DFT results

When WNb₂ (space group No. 164) is calculated with PBEsol (remark: doubtful), the ⟨v_F⟩ is 5.009 10⁵ m/s. We ran PBEsol on InAlN2 (space group P3m1) (-1.5% uniaxial strain along [0001]) and found that its mean transverse strain ε_trans is 0.434 %. When InGeSbTe₄ (space group No. 119) is calculated with PET-OMAD-S (machine-learned potential), the lowest zone-center optical phonon frequency (negative if imaginary) is -75.49 cm^-1. Measurements on unstrained LaCu2 (P6/mmm) find a = 4.346, c = 3.82 Å (300 K, powder X-ray diffraction). When LaCu2 (space group P6/mmm) (-1.5% biaxial strain in the (11-20) plane) is calculated with PBEsol, the lattice parameter a is 4.248 Å, the c is 3.686 Å, the mass per unit volume is 7.555 g/cm³, the average nearest-neighbor distance ⟨d_NN⟩ is 2.650 Å, the shortest La–neighbor distance in the first coordination shell is 3.044 Å and the distance from lanthanum to the furthest atom in its first coordination sphere is 3.102 Å.